First-principles data

r2SCAN run on monoclinic LiMnO2 (C2/m) (remark: not the ground state) finished: max. atomic spin moment m_s = 3.419 μ_B; vs expt.: LiMnO2 (Pmmn): ordered moment 3.69 μB (for Mn, at 11 K, by neutron diffraction, on a powder)
HSE06 run on GdCuO2 (P63/mmc), at 4.5 GPa finished: max. atomic spin moment m_s = 6.928 μ_B